According to PBEsol, Cd3Zn3O2Te4 [#8] has a volume per atom of 24.9 Å^3/atom. Experimentally, InN (P63mc) at ambient pressure has a volume of 15.39 Å³/atom (diffraction). According to r2SCANh, cubic indium nitride (at 7.5 GPa) has a volume per atom of 14.8 Å^3/atom. As measured, ZrO2 (Fm-3m) has a volume of 11.34 Å³/atom (diffraction). At the r2SCAN level, cubic zirconia [#225] shows a volume per atom of 11.0 Å^3/atom. According to r2SCAN, Ta2Mo5 [#139] has a volume per atom of 16.2 Å^3/atom. Experiment gives Li3Pb (Fm-3m) at ambient pressure a volume of 18.69 Å³/atom (diffraction). At the PBEsol level, Li3Pb [#225] (at 3 GPa) shows a volume per atom of 16.5 Å^3/atom. According to PBEsol, Sc2Cu2S2TeSe [#8] has a volume per atom of 20.0 Å^3/atom. At the PBEsol level, V3C4 [#71] shows a volume per atom of 7.7 Å^3/atom. At the vdW-DF2 level, TaGaSeCl4 [#5] shows a volume per atom of 29.8 Å^3/atom. According to r2SCAN, BaAg2Al3 [#191] has a volume per atom of 21.5 Å^3/atom. According to PBEsol, K2CdSnBr6 [#146] has a volume per atom of 33.5 Å^3/atom. According to r2SCAN, CoAl4As4Se [R3m] has a volume per atom of 22.7 Å^3/atom. At the PBEsol+D3 level, AgBiF4 [#141] (under biaxial strain of +0.8% in the (001) plane) shows a volume per atom of 15.1 Å^3/atom. According to r2SCAN+D3(BJ), rubidium hydrosulfide [#63] has a volume per atom of 25.1 Å^3/atom. According to rMS-RPBEl, InGa2PSb2 [#156] (at 4 GPa) has a volume per atom of 26.5 Å^3/atom. According to GFN1-xTB (tight binding), SnSi3 [Cm] has a volume per atom of 24.1 Å^3/atom. According to PBEsol, In2GaAl2N5 [#119] has a volume per atom of 12.5 Å^3/atom.